1. lanthanum iron oxide (LaFeO3) (Pm-3m): MS2 (remark: doubtful: it includes the strain energy of another functional's geometry) enthalpy of formation -2.6 eV/atom; vs experiment: LaFeO3 (Pnma): formation enthalpy -1374 kJ/mol (298 K)
2. Hf2ZrGeO8 (P-4m2): DFT-PBEsol ρ 8.380 g/cm³, average nearest-neighbor distance 2.004 angstrom, lattice parameter a 3.505 angstrom, unit-cell edge length c 10.47 angstrom, mean distance d_avg of the 4 nearest atoms from the Ge site 1.965 angstrom
3. ScVTe10, sheet, +1.6% biaxial strain in its plane: DFT-PBEsol magnetization M 0.1 μB per atom
4. In4TeSe2S (P3m1): r2SCAN+rVV10 calculated band-gap energy 0.7 eV
5. wurtzite InP (P63mc): hybrid DFT (HSE06) calculated band-gap energy 1.3 eV; vs experiment: InP (P63mc): band gap 1.42 eV (nanostructure, 300 K, photoluminescence)
6. vacancy-ordered double perovskite Cs2SnCl6 (Fm-3m): PBE+D3(BJ) calculated band-gap energy 2.6 eV; vs experiment: band gap 3.9 eV (vacancy-ordered double perovskite)
7. ilmenite-type LiTaO3 (R-3), +5.4% shear strain between [11-20] and [0001]: GW (G₀W₀@PBEsol) calculated Eg^dir 6.418 eV; vs experiment: unstrained LiTaO3 (R3c): smallest direct gap 4.9 eV (298 K)
8. Zr-Ag-Cu compound Zr2AgCu3 (P3m1): DFT-PBEsol mean atomic volume 16 Å3/atom
9. HfSiO4 (I-4m2): DFT-PBE calculated band-gap energy 4.1 eV; vs experiment: HfSiO4 (amorphous): band gap 6.0 eV
10. zinc mercury sulfide (Zn3HgS4) (P3m1): DFT-PBEsol mean atomic volume 21 Å3/atom
11. alpha-quartz SiO2: non-SCC DFTB (tight binding) mean atomic volume 12 Å3/atom; vs experiment: volume 12.58 Å³/atom (298 K, diffraction)
12. CdCl2-type MnCl2 (R-3m), same cell size and shape as CdCl2: vdW-DF-C09 elastic modulus C44 6.65 GPa, largest atomic spin magnetic moment 4.648 Bohr magnetons, Hill-averaged Poisson ratio 0.211